Calculated properties

We ran PBEsol on VCu7Ge2 in I4/mmm and found that its mean atomic volume is 13.7 Å3/atom.

We ran r²SCAN+D3(BJ) on C₁₆H₁₅ in P1̄ (at 0.5 GPa) and found that its mean atomic volume is 8.3 Å3/atom.

When VTaSiC3 in P3m1 (+1% uniaxial strain along [1-100]) is calculated with PBEsol, the mean atomic volume is 11.9 Å3/atom.

We ran PBEsol on CoPt₂Cu₃ in Pmmm (+0.5% biaxial strain in the (001) plane) and found that its mean atomic volume is 12.6 Å3/atom.

We ran GFN1-xTB (tight binding) on Mo3VS8 in Cmcm (remark: doubtful: it relaxed to a cell whose proportions differ from the given one's by over 8%) and found that its mean atomic volume is 17.0 Å3/atom.

We ran r²SCAN+rVV10 on V₄ZrS₁₀ in P3̄m1 (-3% biaxial strain in the (0001) plane) and found that its mean atomic volume is 17.8 Å3/atom.

When Sc₂Sn₂O₇ in Fd3̄m is calculated with SevenNet-l3i5 (machine-learned potential), the mean atomic volume is 12.1 Å3/atom.

When ordered SnCd₁.₅Hg₁.₅SeTe₃ in P1 is calculated with PBEsol, the mean atomic volume is 31.5 Å3/atom.

We ran r2SCAN on Sn₃Sb₂Se₆ in P3̄1m and found that its mean atomic volume is 28.9 Å3/atom.

We ran r2SCAN on AgSnBi in P4/nmm and found that its mean atomic volume is 27.3 Å3/atom.

We ran r2SCAN on ordered Mg₀.₅Zn₀.₅S₀.₇₅Se₀.₂₅ in R3m and found that its mean atomic volume is 21.8 Å3/atom.

When ordered Ge₀.₅Si₀.₅O₂ in Fdd2 (+3% uniaxial strain along [001]) is calculated with SevenNet-l3i5+D3(BJ) (machine-learned potential), the mean atomic volume is 15.2 Å3/atom.

We ran PBEsol on Ag₂HfSO₆ in Fm3̄m (at 2.5 GPa) and found that its mean atomic volume is 10.3 Å3/atom.

When V4RhPt in F-43m (+2.4% biaxial strain in the (001) plane) is calculated with PBEsol, the mean atomic volume is 13.5 Å3/atom.

When BeSiSb₂ in Pmm2 is calculated with SevenNet-l3i5 (machine-learned potential), the mean atomic volume is 24.6 Å3/atom.

We ran PBEsol on PdPtSi in P4/nmm and found that its mean atomic volume is 15.2 Å3/atom.

In experiments on unstrained BN (F-43m), the volume is 5.91 Å³/atom (diffraction). When boron nitride in P6̄m2 (+2% uniaxial strain along [1-100]) is calculated with rev-vdW-DF2, the mean atomic volume is 9.0 Å3/atom.

We ran EAM (force field) on CoPd2 in Pnma and found that its mean atomic volume is 13.7 Å3/atom.

Experiment gives C6Cl4O2 (P21/c) at ambient pressure a volume of 16.71 Å³/atom (123 K, diffraction). We ran HSE06+D3(BJ) on chloranil (C₆Cl₄O₂) (at 4.5 GPa) and found that its mean atomic volume is 13.9 Å3/atom.

We ran optB88-vdW on Cu₉Zn₂Ge in P4/mmm and found that its mean atomic volume is 12.6 Å3/atom.

When LiOsBi₂O₆ in R3 is calculated with SevenNet-0 (machine-learned potential), the mean atomic volume is 13.2 Å3/atom.

When NaP₃O₈ in C2/m (-3% uniaxial strain along [001]) is calculated with HSE06, the mean atomic volume is 11.1 Å3/atom.

When BeHg₄Se₃S₂ in Imm2 (at 4 GPa) is calculated with r2SCAN, the mean atomic volume is 23.9 Å3/atom.

Measurements on MnCo2Si (Fm-3m) find a volume of 11.09 Å³/atom (diffraction). When L21 MnCo₂Si is calculated with TM, the mean atomic volume is 10.8 Å3/atom.